Calculations on TaCoNiAl (space group P4mm) with DFT (PBEsol) (remark: doubtful: it includes the strain energy of another functional's geometry) yield an energy of formation of -0.41 eV/atom.

With DFT (PBE), we obtain for KScSTe (space group R3m) a calculated band gap of 0.75 eV.

Calculations on InGa2N3 (space group P63mc) (+3% uniaxial strain along [11-20]) with DFT-LDA yield a calculated band gap of 0.53 eV.

With revTPSS, we obtain for Ga4Sb3P (space group P-43m) (remark: doubtful) a density of states within about 0.2 eV of the Fermi level of 0.029 states/eV per atom.

Calculations on LuPdZnAl (space group F-43m) with MACE-MPA-0 (machine-learned potential) yield a volume of 17.6 Å³/atom.

With PBE+SOC, we obtain for YScGa4N6 (space group Cm) a calculated band gap of 2.64 eV.

With DFT-LDA, we obtain for SiGe (space group R-3m) (on the lattice of SiSn) a bulk modulus of 24 GPa.

With GFN1-xTB (tight binding), we obtain for rocksalt AgCl (space group Fm-3m) (started as P21/m) a volume of 21.7 Å³/atom. Experiment gives it a volume of 21.33 Å³/atom (diffraction).

With DFT (PBE), we obtain for Chevrel-phase Mo6InSe8 (space group R-3) (+2% biaxial strain in the (0001) plane) a calculated band gap of 0.00 eV. Experimentally, unstrained Mo6InSe8 (Mo6PbS8 type, R-3) has a band gap of 0 eV (a metal, no gap).

Calculations on BN (space group Fmm2) (-0.75% biaxial strain in the (010) plane) with HSE06@PBE yield a calculated smallest direct gap of 5.961 eV. Experimentally, BN (hexagonal layered, P63/mmc) has a smallest direct gap of 6.36 eV (film, 300 K, photocurrent excitation spectroscopy).

Calculations on half-Heusler MgCuBi (space group F-43m) (+2.25% biaxial strain in the (110) plane) with PW91 yield a density of states within about 0.2 eV of the Fermi level of 0.205 states/eV per atom and a mean Fermi velocity of 7.410 10⁵ m/s.

With rev-vdW-DF2, we obtain for SnGe3Te4 (space group Pm) an energy of formation of -0.11 eV/atom.

With DFT (PBE), we obtain for WFeCu2Sb2 (space group P4mm) a largest spin moment on one atom of 1.776 μB.

Calculations on NaCuTaNbO6 (space group R3) with LDA+U yield a mean electron mass of 0.81 m_e.

Calculations on Bi2Te3 (space group R-3m) (-2.25% biaxial strain in the (0001) plane) with PBE+D3(BJ) yield a hole mass (harmonic mean over directions) of 0.060 m_e, an energy relative to the unstrained cell of 7.472 meV/atom and a mean in-plane stress, positive in tension of -1.563 GPa. In experiments on unstrained Bi2Te3 (R-3m), the hole mass is 0.21 m_e (300 K).

With PBE+U, we obtain for Ca4ScV2O9 (space group Fmm2) a net moment of 0.00 μB/atom.

Calculations on Mg3Ag13 (space group P4mm) with EAM (force field) yield a volume of 17.9 Å³/atom.

With SevenNet-0 (machine-learned potential), we obtain for FeNiTe2 (space group P-3m1) an elastic constant C11 of 116.1 GPa, an elastic constant C12 of 74.68 GPa, an elastic constant C13 of 66.60 GPa, an elastic constant C33 of 158.4 GPa and an elastic constant C44 of 6.67 GPa.

Calculations on anatase (TiO2) (+1.2% uniaxial strain along [001]) with Buckingham (force field) yield an energy relative to the unstrained cell of 0.835 meV/atom and a uniaxial stress, positive in tension of 1.957 GPa.

With DFT (PBEsol), we obtain for KBrF4 (space group I4/mcm) a lowest optical phonon at the zone centre (negative if imaginary) of 63.90 cm⁻¹.

With DFT-LDA, we obtain for PbHgSeTe (space group R3m) a density of states within about 0.2 eV of the Fermi level of 0.289 states/eV per atom and a mean Fermi velocity of 5.909 10⁵ m/s.

Calculations on GeGa2Te4 (space group I-4m2) with DFT (PBEsol) yield a volume of 26.5 Å³/atom.

With r2SCAN meta-GGA, we obtain for Cu6PbGa (space group Pmm2) (remark: doubtful: it includes the strain energy of another functional's geometry) an energy of formation of 0.06 eV/atom.

With PW91, we obtain for Cd2In3ScO8 (space group R-3m) (on the lattice of Cd2In3AlO8) a calculated band gap of 1.72 eV.